r2SCAN run on tetragonal BiO₂ (P4₂/mnm, tetragonal), TiO2 (rutile) type input geometry finished: volume = 15.4 Å^3/atom [experimental value: BiO2 (P21/m): volume 23.80 Å³/atom (298 K, diffraction)]
PBE run on orthorhombic Mn₅Fe₅Si₂C₂ (Cmcm, orthorhombic) finished: enthalpy of formation = -0.16 eV per atom